Computed values

According to DFT-r2SCAN, Zr2Ni2Cu (Immm) has a width of the photon-energy interval showing hyperbolic behaviour of 0.00 eV, a CIELAB chroma C*_ab of 0.0, a L* of 79.4, an a* value of 0.00, a b* of 0.0 and a minimum principal-axis plasma energy ħω_p,min of 3.12 eV.
At the r2SCANh level, tetragonal Cu₂BeGeS₄ (I4̄2m) shows an electronic dielectric constant of 6.79, a min ω_opt(Γ) of 105 1/cm and a frequency of the highest optical mode at the Γ point (LO–TO splitting included) of 572 1/cm.
At the DFT-r2SCAN level, monoclinic RaY₂F₈ (C2/m) shows a formation enthalpy of -4.4 eV per atom.
At the r2SCAN+rVV10 level, tetragonal Y₅GaTe₄ (I4/m) shows an ω_p,mid/ω_p,max (principal values) of 0.86, a total solar absorptance of a smooth, flat surface of 61 %, a T_vis (daylight, 10 nm thick film) of 47 %, a localised surface plasmon Q factor (−ε_1/ε_2) for 633 nm light of 0.00, a power reflection coefficient at 633 nm of 33 % and a polarization-dependent reflectance difference (633 nm) of 5 points.
At the DFT-r2SCAN level, hexagonal Nb₂Fe₃Ir (P6₃/mmc) shows a formation enthalpy of -0.2 eV per atom.
At the PBE0 level, monoclinic Sc₂Ti₂O₇ (C2/m) shows a calculated energy band gap of 6.3 eV.
According to DFT-r2SCAN, ScHfSi2 (Amm2) has a D_calc of 6.68 g/cm³, an energy above the lowest-energy combination of other phases of 16 meV/atom, a cohesion energy of 5.78 eV per atom and a total DOS at the Fermi energy of 0.37 per eV per atom.
At the DFT-r2SCAN level, cubic SmCu₃Fe₄O₁₂ (Im3̄) shows a volume of 10 Å3/atom. As measured, SmCu3Fe4O12 (Im-3) has a volume of 9.88 Å³/atom (300 K, diffraction).
At the r2SCAN+rVV10 level, tetragonal In₄SbSe₃(100) surface (I4/mmm) shows a WF of 4.3 eV.
At the DFT-r2SCAN level, orthorhombic Gd₂ZrO₅ (Cmcm) shows a lowest optic-mode frequency ω_opt,min of 82 1/cm.
According to DFT-HSE06, orthorhombic Sb₂SiO₅ (Cmc2₁) has a calculated smallest direct band-gap energy E_g,dir of 4.44 eV, a calculated SOC-corrected band gap of 4.34 eV, a D_calc of 5.25 g/cm³ and an energy above the lowest-energy combination of other phases of 79 meV/atom.
According to phonons alone in r2SCAN, at 300 K, orthorhombic CaNiGe₂ (Cmcm) has an electron λ_mfp(300 K) of 6.4 nm and a phonon contribution to the electrical resistivity at 300 K of 21.91 uOhm cm.
According to DFT-PBEsol, orthorhombic Cr₃SiB₄ (Pmmm) has a formation enthalpy of -0.5 eV per atom.
According to r2SCAN+U, harmonic, tetragonal Ni₄(PO₄)₃ (I4̄2d) has a r²SCAN+U mean phonon frequency ⟨ω⟩ of 467 1/cm, a phonon zero-point energy E_ZP from r2SCAN with a Hubbard U correction of 86.9 meV/atom, an upper limit of the r²SCAN+U phonon spectrum of 1051 1/cm and a C_V/V (r2SCAN+U, harmonic, T = 298 K) of 2.716 MJ/(m³·K).
At the Boltzmann equation in r2SCAN level, LiInSi₂O₆ pyroxene shows a ratio of coherence conductivity κ_c to total lattice thermal conductivity κ_L at 300 K (BTE with the r2SCAN functional) of 5.99 %, a κ_ph anisotropy ratio (max/min, 300 K, r2SCAN-BTE) of 1.98, a lattice thermal conductivity along the least conductive direction at 300 K (r2SCAN) of 5.60 W/(m K), a ⟨Γ/ω⟩ (phonon BTE, r2SCAN, 300 K) of 1.90 % and an orientation-averaged phonon thermal conductivity at 300 K from r²SCAN Boltzmann transport calculations of 7.74 W/(m K).
According to r2SCAN+rVV10, the (101) surface of LiGaPo2 (I-42d) has a surface energy γ of 0.4 J m-2.
According to DFT-r2SCAN, Hf3NiN (Cmcm) has a B_0 of 184 GPa.
According to DFT-r2SCAN, tetragonal Zr₂MoPd (P4/mmm) has a rigidity modulus of 46 GPa and a Young's modulus of 125 GPa.
At the r2SCANh, of the electrons alone, at long wavelengths level, tetragonal Hf₂TiO₆ (P4₂/mnm) shows an optical birefringence of 0.128 and a refractive index of 2.193.
At the DFT-r2SCAN level, rhombohedral CaUO₄ (remark: with a line 75% as strong at 690 cm⁻¹) shows a frequency of the most intense Raman mode above 50 cm⁻¹ of 522 1/cm.
At the DFT-r2SCAN level, the (10-1) surface of Ca2RhIrO6 (C2/m) shows a WF of 5.3 eV.
According to DFT-HSE06, orthorhombic SrCaPb (Pnma) has a calculated smallest direct band-gap energy E_g,dir of 0.64 eV, a calculated SOC-corrected band gap of 0.42 eV, a D_calc of 5.14 g/cm³ and an energy above the lowest-energy combination of other phases of -33 meV/atom.
According to DFT-r2SCAN, triclinic SrRhF₆ (P1̄) has a D_calc of 4.97 g/cm³, an energy above the lowest-energy combination of other phases of -56 meV/atom and a cohesion energy of 4.28 eV per atom.
At the r2SCAN+D4 level, rhombohedral HfCl (R3̄m) shows a formation enthalpy of -1.5 eV per atom.